When HfGeSi4N8 (R3m) (-3% biaxial strain in the (10-10) plane, other dimensions held) is calculated with r²SCAN, the theoretical minimum direct band gap is 2.056 eV.

When CdZnSSe (#156) (biaxially strained by +1% in the (0001) plane, cell otherwise fixed) is calculated with GGA-PBEsol, the theoretical minimum direct band gap is 0.923 eV. Experimentally, Cd0.5Zn0.5S0.5Se0.5 (wurtzite, P63mc) has a band gap of 2.45 eV (film, 300 K, optical transmission).

We ran HSE on Li2RhScO4 (#164) (lattice fixed to that of Li2RhAlO4) and found that its theoretical minimum direct band gap is 3.297 eV.

We ran GW (G0W0 from PBE) on Mg3ZnO4 (C2/m) and found that its theoretical minimum direct band gap is 5.538 eV.

We ran HSE06@PBE on AgMg2GaS4 (#31) and found that its theoretical minimum direct band gap is 3.419 eV.

When InGa2AlO6 (#8) ((100)-plane biaxial strain: +1%) is calculated with PBE0@PBE, the theoretical minimum direct band gap is 4.494 eV.

We ran PBE+D3(BJ) on cadmium selenate (#63) (+2.25% strain along the [100] axis, no transverse cell relaxation) and found that its theoretical minimum direct band gap is 1.841 eV.

We ran HSE06+D3(BJ)-ATM on In2AlGaSb3As (#8) and found that its theoretical minimum direct band gap is 0.673 eV.

We ran WC on B1 burnt lime ((001)-plane biaxial strain: +2%) and found that its theoretical minimum direct band gap is 3.911 eV. Measurements on unstrained CaO (Fm-3m) find a smallest direct gap of 7.08 eV (assigned to Γ though others put the least direct gap at X, at an unstated temperature).

We ran HSEsol on cotunnite-type titanium(IV) oxide (#62) and found that its theoretical minimum direct band gap is 3.366 eV. Experimentally, TiO2 (anatase, I41/amd) has a smallest direct gap of 3.98 eV (experiment quoted from earlier work).

We ran HSE06@PBE on NaGaSi2O6 (#15) and found that its theoretical minimum direct band gap is 6.017 eV.

We ran WC on Ge3Si3N8 (#166) and found that its theoretical minimum direct band gap is 1.429 eV.

We ran GGA-PBE on AlScInN3 (#156) and found that its theoretical minimum direct band gap is 2.220 eV.

When Sn4SiGe3 (#156) ((0001)-plane biaxial strain: -1.5%) is calculated with HSEsol, the theoretical minimum direct band gap is 0.326 eV.

We ran GW (G0W0 from PBE) on cubic silver tantalate ((001)-plane biaxial strain: -1%) and found that its theoretical minimum direct band gap is 3.695 eV.

When naquite (iron monosilicide) (pressure: 12 GPa) is calculated with DFT-LDA (remark: doubtful: the gap is so narrow that the bands may be crossed or inverted), the theoretical minimum direct band gap is 0.136 eV. When FeSi (P213) at ambient pressure is measured, the smallest direct gap is 0.08 eV (single crystal, 4.2 K, infrared reflectivity and THz spectroscopy).